First-principles data

Crystal	Space group	Case	Method	Remark	Result	observed
wurtzite AlN	-	-	revPBE+D3(BJ)	-	V/N 10.2 Å3/atom	volume 10.43 Å³/atom (diffraction)
ZrRuSi	P-62m	at 12 GPa	PBEsol	doubtful	average DOS within approximately ±0.2 eV of the Fermi level 0.426 states/eV per atom	-
Sc2Ge2Te5	P-3m1	+0.75% biaxial strain in the (0001) plane	LDA	-	theoretical minimum direct band gap 0.645 eV	-
GaAlBN3	P3m1	at 12 GPa	r2SCAN	-	hole conductivity effective mass (directional harmonic mean) 0.589 m₀	-
CdSeSnTe	-	freestanding sheet, with the lattice vectors of SnGeSeTe	rev-vdW-DF2	doubtful	electron work function 4.81 eV	-
MgTiCo6C2	P4/mmm	+2% uniaxial strain along [100], other dimensions held	PBE	doubtful: the average over energy may be far from the value at the Fermi level itself, and can even change the other way	average DOS within approximately ±0.2 eV of the Fermi level 0.461 states/eV per atom	-
AlAs7In6	I-4m2	-	SevenNet-0 (machine-learned potential)	-	V/N 28.7 Å3/atom	-
L12 Cu3Pt	-	with the lattice vectors of PtNi3	SevenNet-l3i5 (machine-learned potential)	-	speed of sound (longitudinal, polycrystalline) 5.155 km s⁻¹; transverse acoustic velocity vT in polycrystalline form 2.341 km s⁻¹; Debye temperature ΘD from the average sound velocity 341.8 K	-
ordered In0.6Al0.4P0.4Sb0.6	Imm2	-	LDA	-	V/N 28.1 Å3/atom	-
ordered Ge0.5Si0.5P	P3m1	under an applied pressure of 0.5 GPa	HSE06	-	theoretical minimum direct band gap 1.724 eV	-
N3NbTiV	P3m1	-	PBE	-	average DOS within approximately ±0.2 eV of the Fermi level 0.445 states/eV per atom	-
CoFe2O4	Fd-3m	(001)-plane biaxial strain: -3%, cell clamped out of plane	PBEsol	-	mean NN distance 1.858 angstrom; min. Co–1NN distance 1.843 angstrom; distance from Co to its farthest first-shell neighbor 1.843 angstrom	-